First-principles data

SF6 (sulfur(VI) fluoride) (No. 229), P = 8 GPa by LDA => V/N 10.5 Å³/atom; vs observed: SF6 (C2/m) at ambient pressure: volume 12.64 Å³/atom (diffraction)
FrBiCl6 (No. 148) by PET-MAD-S 1.6 (machine-learned potential) => incompressibility 14 GPa
NbReSeTe3 (P3m1) by r2SCAN+rVV10 => heat of formation -0.32 eV per atom
Al3NP2 (No. 156) by optB88-vdW (remark: without LO-TO splitting) => highest optical phonon frequency at Γ 654 cm⁻¹